We ran rev-vdW-DF2 on CdCl2-type cobalt(II) chloride (-1.5% biaxial strain parallel to (0001)) and found that its volume is 20 Å^3/atom. When unstrained CoCl2 (R-3m) is measured, the volume is 21.09 Å³/atom (diffraction).